First-principles data

At the DFT (r2SCAN) level, Tl3Mn2PaS6 (C2/m) shows an atomic volume of 23.8 A^3/atom.
According to DFT (r2SCAN), GaNa2BS4 (I-4, #82) has an atomic volume of 19.6 A^3/atom.
According to DFT (r2SCAN), NiZr3 (P4/mmm, #123) has an atomic volume of 19.6 A^3/atom.
At the DFT (r2SCAN) level, Ga2VTi5 (P-4m2, #115) shows an atomic volume of 15.9 A^3/atom.
According to DFT (r2SCAN), La2TlIO8 (C2/m, #12) has an atomic volume of 15.2 A^3/atom.
According to DFT (r2SCAN), CuBiSF2 (Cmcm, #63) has an atomic volume of 17.7 A^3/atom.
According to r2SCAN+U, Fe3AgCs2F12 (P-1, #2) has an atomic volume of 16.5 A^3/atom.
According to r2SCAN+U, PuCaKF6 (P-31c, #163) has an atomic volume of 18.8 A^3/atom.
At the r2SCAN+rVV10 level, C11H16Cl2CuN4 (P-1, #2) shows an atomic volume of 9.3 A^3/atom.
At the DFT (r2SCAN) level, LaCo4Si4 (I4/m) shows an atomic volume of 14.2 A^3/atom.
According to DFT (r2SCAN), AlAg3Y6 (P2_1/m, #11) has an atomic volume of 26.0 A^3/atom.
According to r2SCAN+U, K3CuPd2F9 (C2/m) has an atomic volume of 14.7 A^3/atom.
At the DFT (r2SCAN) level, YMgB4 (Pbam) shows an atomic volume of 10.8 A^3/atom.
According to DFT (r2SCAN), Sn2ZnAgBa (I-4m2, #119) has an atomic volume of 26.5 A^3/atom.
At the r2SCAN+rVV10 level, SrSb2 (Pnma, #62) shows an atomic volume of 32.0 A^3/atom.
According to DFT (r2SCAN), Zn16Ti (Cmcm, #63) has an atomic volume of 14.4 A^3/atom. Experiment gives it a volume of 15.28 Å³/atom (diffraction).
At the DFT (r2SCAN) level, Ni6SiS2 (I4mm, #107) shows an atomic volume of 11.9 A^3/atom.
According to DFT (r2SCAN), Ta5Ru6Ge (Immm) has an atomic volume of 15.3 A^3/atom.
At the DFT (r2SCAN) level, OsPaMg2O8 (Cmmm, #65) shows an atomic volume of 11.9 A^3/atom.
At the DFT (r2SCAN) level, Ir3Ge4 (C2/m, #12) shows an atomic volume of 17.6 A^3/atom.
According to r2SCAN+rVV10, C5H3AgN6 (P2_1/c, #14) has an atomic volume of 10.2 A^3/atom. Experiment gives C5H3AgN6 (P21/c) a volume of 10.72 Å³/atom (273 K, diffraction).
According to DFT (r2SCAN), ZnRh5V4 (P4/mmm, #123) has an atomic volume of 13.6 A^3/atom.
At the r2SCAN+U level, Ba7MnB6O18 (R-3, #148) shows an atomic volume of 14.6 A^3/atom.
At the DFT (r2SCAN) level, PdAcNaO3 (Immm, #71) shows an atomic volume of 14.0 A^3/atom.